Calculated properties

crystal, space group, system, theory, calculated band gap E_g [eV], experimental value
Nb3TeS5, P31m, same cell size and shape as Zr3TeS5, HSE06+D3(BJ), 0.00, -
ordered LiMg0.5Cd0.5P, P-4m2, -, HSE06, 2.07, -
SrTaF7, P21/m, -, r2SCAN, 6.17, -
Ni2Co4Al3, P-3m1, -, HSEsol, 0.00, -
SnC2N2Se2, P-1, -, rev-vdW-DF2, 2.09, -
C2H9N4O4P, Cc, under 3 GPa pressure, revPBE0, 7.25, -
Bi2Si3O9, P63/m, biaxially strained by -1.5% in the (10-10) plane, B3PW91, 5.33, -
Cu3Se2, R32, -, HSEsol, 0.00, -
ZrHfSi, I4/mmm, same cell size and shape as ZrTiSi, TM, 0.00, -
Zr3TiHf2Ge4, Amm2, -, HISS+SOC, 0.00, -
γ-Ni2SiO4, -, "uniaxial [111] strain of -1.5%, laterally clamped", r2SCANh, 3.90, -
VCu3, Pm-3m, -, HSE06, 0.00, -
BaHOI, P63mc, -, LAK, 4.23, -
PbGe3Se2Te2, Fmm2, -, HSE06, 0.61, -
CdN4H8Cl2, C2/m, -, LAK, 4.91, -
VHfTaS6, R-3, "R-3 configuration, 0% heteroatomic pairs", PBEsol+DMFT, 0.00, -
IrCuNi2Al4, R-3m, -, HSE06, 0.00, -
CuC2N3, Pnma, -, PBEsol, 2.55, -
Ba2HgMoO6, Fm-3m, -, HSE06, 3.39, -
Zr4ZnC2Bi, P-6m2, biaxially strained by -2% in the (10-10) plane, r2SCAN, 0.00, -
Fe4CoNi2, Fmm2, -, r2SCAN, 0.00, -
K2CuAgHf2O6, Amm2, -, HSE06, 2.66, -
MoP, I41md, -, HSE06, 0.00, "MoP (P-6m2): band gap 0 eV (a metal, no gap)"
YRh2B2C, I4/mmm, under 20 GPa pressure, TM, 0.00, -
SrAuBi, R3m, -, HISS+SOC, 0.00, -
Na2SiMoN4, I-4, on the lattice of Na2GeMoN4, HSE06, 3.39, -
C13H9NSe, P212121, under 2 GPa pressure, HSE06+D3(BJ), 3.07, -
chalcopyrite CuBSe2, -, biaxially strained by -4.5% in the (001) plane, HSE06, 2.65, -
Sr2Ca2MgCdP4, Cm, "+2% uniaxial strain along [100], other dimensions held", evGW0@PBEsol, 2.00, -
Cu3GaTe4, I-42m, same cell size and shape as Ag3GaTe4, r2SCAN, 0.00, -
Bi6S2Te7, C2/m, -, HSE06+D3(BJ), 0.79, -
MoC2, P6/mmm, same cell size and shape as MoB2, r2SCAN, 0.00, -